With r2SCAN, we obtain for FePd3H (Pm-3m, No. 221) a magnetic moment of 0.0 μB per atom.
Calculations on BiI2Cl (C2/m, No. 12) with r2SCAN, averaged at 300 K yield a mean hole mass of 1.57 mₑ.
With r2SCAN, we obtain for Pd3Bi (Pmma, No. 51) a magnetic moment of 0.0 μB per atom.
With r2SCAN, we obtain for ZrTi3C4 (Pm-3m, No. 221) a density of 5.36 g/cm³, an energy above competing phases of 84 meV/atom, a cohesive energy of 7.18 eV/atom and a states at Fermi level of 0.12 per eV per atom.
With r2SCAN, we obtain for Ti2MoP2H2 (R-3m, No. 166) a density of 5.27 g/cm³, a cohesive energy of 4.54 eV/atom and a states at Fermi level of 0.301 per eV per atom.
With anisotropic Eliashberg theory in PBEsol, we obtain for half-Heusler MgAgSb a superconducting temperature by anisotropic Eliashberg theory of 0.0 K.
With r2SCAN, we obtain for ZrSnO4 (Cmmm) a magnetic moment of 0.0 μB per atom.
Calculations on PtOsO4 (Cmmm, No. 65) with r2SCAN yield a density of 11.45 g/cm³, a cohesive energy of 5.04 eV/atom and a states at Fermi level of 0.388 per eV per atom.
Calculations on MgC2O4 (P2_1/c, No. 14) with r2SCAN+rVV10 yield a volume of 10 Å³ per atom.
With HSE06, we obtain for Ba2TaSbO6 (R3, No. 146) a computed least direct gap of 3.85 eV.
With r2SCAN, of the electrons alone, at long wavelengths, we obtain for Ba2LaN2Cl (P-3m1, No. 164) a birefringence of 0.219 and a refractive index of 2.447.
Calculations on GaHf2GeTe2 (P-4m2, No. 115) with r2SCAN+rVV10 yield a density of 9.94 g/cm³, an energy above competing phases of 27 meV/atom, a cohesive energy of 4.99 eV/atom and a states at Fermi level of 0.20 per eV per atom.
With HSE06, we obtain for Tl2Cu2TiS4 (P4_2/mcm, No. 132) a computed least direct gap of 2.28 eV.
Calculations on LiCaBiTe (P4/nmm) with r2SCAN+rVV10 yield a computed band gap of 0.0 eV.
With an independent-particle absorption spectrum (r2SCAN, shifted to G0W0's gap), we obtain for Na3Hg6Sn4F23 (P1, No. 1) (gap: G0W0, wavelength: 589, thickness: 500) a computed height of the onset of absorption above the band gap of 0.18 eV, a refractive index at 589 nm of 1.74 and a birefringence at 589 nm of 0.409.
With r2SCAN+rVV10, we obtain for MoO3 (Pmc2_1, No. 26) a volume of 14 Å³ per atom. When MoO3 (Pnma) is measured, the volume is 12.69 Å³/atom (diffraction).
Calculations on double perovskite Ca2TiSiO6 with r2SCAN yield a computed Kane energy of the transition across the least direct gap of 0.00 eV.
Calculations on CeOsPN (P4/nmm, No. 129) with PBEsol yield a resistivity at 300 K of a square wire 8 nm wide of 33.7 μΩ cm.
Calculations on Ag2CdZn (P4/mmm, No. 123) with r2SCAN yield a magnetic moment of 0.0 μB per atom.
Calculations on PtAg4AlO2 (P-3m1) with anisotropic Eliashberg theory in PBEsol yield a superconducting temperature by anisotropic Eliashberg theory of 0.0 K.
With r2SCAN, we obtain for Sr2MgSi (P4/nmm, No. 129) a magnetic moment of 0.0 μB per atom.
With r2SCAN, we obtain for NiAl3Ge (R-3m, No. 166) a share of sunlight that a flat surface absorbs of 23 %, a plasmonic quality −ε1/ε2 at 250 nm of 0.97, a reflectance at 250 nm of 62 % and a transmittance of daylight through a film 10 nm thick of 33 %.
Calculations on vacancy-ordered double perovskite Cs2PtCl6 with r2SCAN+rVV10 yield a formation energy of -1.6 eV per atom.
With anisotropic Eliashberg theory in PBEsol, we obtain for rock salt InSe a superconducting temperature by anisotropic Eliashberg theory of 8.2 K.
Calculations on Tl2TeO3 (P3, No. 143) (temperature: 300, carriers: holes, doping: 19) with phonons at Γ and the response to a field (r2SCAN+rVV10) yield a static permittivity, as AMSET was given it of 14.4 and a polar phonon's effective energy of 24 meV.
Calculations on LaRuN2 (P4/mmm, No. 123) with r2SCAN yield a magnetic moment of 0.0 μB per atom.
With r2SCAN+rVV10, we obtain for LiBeB4N5 (C2/c, No. 15) a volume of 9 Å³ per atom.
Calculations on RaBaNi2O6 (P-6m2, No. 187) with r2SCAN+U yield a highest vibration at Γ, without the longitudinal shift of 643 cm⁻¹, a scattering efficiency of the strongest Raman line above 50 cm⁻¹ of 1127.1 10⁻⁹ per cm and steradian, a scattering efficiency of all the Raman lines above 50 cm⁻¹, longitudinal ones aside of 3355.7 10⁻⁹ per cm and steradian and a share of the strongest Raman line in the area of all above 50 cm⁻¹, longitudinal ones aside of 34 %.
With Pollmann-Büttner model on r2SCAN+rVV10, with the ions' screening, we obtain for RbTlI2 (P4/mmm, No. 123) a binding energy of the direct exciton with the ions' screening of 0.0926 eV and a radius of the direct exciton with the ions' screening of 11.4 Å.
With r2SCAN, we obtain for CaMgCd4 (F-43m, No. 216) a share of sunlight that a flat surface absorbs of 21 %, a plasmonic quality −ε1/ε2 at 300 nm of 1.63, a reflectance at 300 nm of 67 %, a transmittance of daylight through a film 10 nm thick of 21 % and a contrast of the reflectance between polarisations at 300 nm of 0 points.
Calculations on fluorite-type YH2 with r2SCAN yield a phonon-limited resistivity at 300 K along the best direction in r2SCAN of 15.97 μΩ cm, a ratio of the highest to the lowest resistivity by direction in r2SCAN of 1, a phonon-limited resistivity at 77 K by Ziman's formula in r2SCAN of 2.08 μΩ cm, a rise of the phonon-limited resistivity with temperature at 300 K in r2SCAN of 0.41 % per K, a Drude lifetime of the electrons at 300 K of 13.6 fs and a plasma energy in r2SCAN of 4.75 eV. Experimentally, YH2 (Fm-3m) has a plasma energy of 4.45 eV (film, ellipsometry).
With r2SCAN, we obtain for TbNiAl (P-62m, No. 189) a volume of 18 Å³ per atom. When it is measured, the volume is 18.21 Å³/atom (diffraction).